Calculated properties

| formula | space group | system | theory | remark | result | experiment |
|---|---|---|---|---|---|---|
| Mo6GaSi | Pm-3 | - | DFT (PBEsol) | - | D(E) averaged from about 0.4 eV below to about 0.4 eV above EF 0.464 states/eV per atom | - |
| Co2Ag | P-3m1 | (10-10) facet, 6.8 Å film | HSE06 hybrid DFT | doubtful: the cells may be in different spin or electronic states, so their differences needn't come from the stated change | magnetic moment per atom 1.3 μ_B/atom | - |
| Mn3Ga2Al2 | - | slab cut parallel to the (100) plane, about 8 Å thick (on the ordered crystal's own axes) | HISS | - | magnetic moment per atom 1.5 μ_B/atom | - |
| CdHg2SeTe2 | I-4m2 | vanadium-on-cadmium substitution, 1 in 5 | MACE-MPA-0+D3(BJ) (machine-learned potential) | - | substitution energy E_sub 1.5 eV | - |
| KTlSe3 | Cmc21 | (110) facet, 6.0 Å film | DFT (PBEsol) | - | ionization potential (IP) 4.5 eV | - |
| HfCrSi | Pnma | - | HSE06 hybrid DFT | doubtful: it includes the strain energy of another functional's geometry | ΔEf -0.3 eV atom⁻¹ | - |
| SrZrPI | R3m | (11-20) facet, 8.1 Å film | HSE06 hybrid DFT | - | calculated direct gap Eg,dir 0.287 eV | - |
| In3Sn | Pm-3m | - | PET-OMat-S (machine-learned potential) | - | ΔEf 0.0 eV atom⁻¹ | - |
| SrCuBi | P-6m2 | tellurium-on-bismuth substitution, 1 in 8 | r2SCAN meta-GGA | - | substitution energy E_sub -0.9 eV | - |
| PbHfO3 | R-3 | (11-20) facet, 8.5 Å film | DFT (PBEsol) | - | surface energy σ 0.8 J m-2 | - |
| MnFeAs | P-62m | - | DFT-LDA | - | calculated band-gap energy 0.0 eV | - |
| IrPt | I41/amd | - | HSE06 hybrid DFT | doubtful: it includes the strain energy of another functional's geometry | ΔEf 0.1 eV atom⁻¹ | - |
| Ca2SnO4 | Pbam | - | HSE06 hybrid DFT | - | calculated maximum bandgap in the neighbourhood of the Fermi energy 4.505 eV; calculated occupied-unoccupied gap 4.505 eV | band gap = 5.05 eV |
| Au16Cu15Mo | I4/mmm | - | GAM | - | D(E) averaged from about 0.4 eV below to about 0.4 eV above EF 0.382 states/eV per atom | - |
| HfZr2S2Te3Se | Cm | - | HSE06+D3(BJ) | doubtful: it includes the strain energy of another functional's geometry | HfZr2S2Se4–HfZr2S2Te4 mixing energy (Cm endmembers as reference) 8.203 meV atom⁻¹ | - |
| CrFe2Rh3 | Cmmm | (010) facet, 5.6 Å film | r2SCAN meta-GGA | - | magnetic moment per atom 1.8 μ_B/atom | - |
| In3Cu2Co2Sb3 | P3m1 | ruthenium-on-cobalt substitution (next to 1 Cu, 1 In and 6 Sb), 1 in 6 | HSE06 hybrid DFT | - | D(E) averaged from about 0.4 eV below to about 0.4 eV above EF 0.325 states/eV per atom | - |
| güggenite (MgCu2O3) | - | silver-on-copper substitution, 1 in 16 | r2SCAN meta-GGA | - | D(E) averaged from about 0.4 eV below to about 0.4 eV above EF 0.333 states/eV per atom | - |
| ZrPdIn2 | Cmcm | (110) surface, 8.1 Å film | HSE06 hybrid DFT | - | D(E) averaged from about 0.2 eV below to about 0.2 eV above EF 0.389 states/eV per atom | - |
| CoNi2Zn | R-3m | (10-10) facet, 4.3 Å film | DFT (PBEsol) | - | D(E) averaged from about 0.2 eV below to about 0.2 eV above EF 1.226 states/eV per atom; spin polarization near the Fermi level -61.79 %; largest local magnetic moment (spin contribution) 1.901 μB | - |
| Hf4N5 | I4/m | phosphorus-on-nitrogen substitution (4-fold site), 1 in 20 | vdW-DF | - | D(E) averaged from about 0.4 eV below to about 0.4 eV above EF 0.195 states/eV per atom | - |
| Cd5SeTe4 | I-4m2 | (100) surface, 4.5 Å film | HSE03 | - | calculated band-gap energy 2.4 eV | bulk Cd5SeTe4 (alloy, F-43m): band gap = 1.43 eV (photoluminescence) |
| Zn2SnGeS6 | R3 | - | PET-MAD-S 1.6+D3(BJ) (machine-learned potential) | - | bulk modulus 48 GPa | - |
| LiLa2TaO6 | R-3 | (11-20) facet, 5.7 Å film | HISS+SOC | doubtful: it includes the strain energy of another functional's geometry | surface energy σ 1.1 J m-2 | - |